First-principles data

In experiments on WS2 (R3m), the ionisation energy is 5.74 eV (film, 1 layer). A sheet of 3R-WS2 (space group R3m) (2 layers) was studied in PBEsol+D3(BJ)-ATM+SOC (remark: doubtful), where its ionization potential (IP) equals 5.08 eV.

The (100) face of Ga₂AlAs₃ (space group Imm2) (4.1-Å-thick slab) was studied in PBEsol+D3(BJ), where its ionization potential (IP) equals 5.31 eV.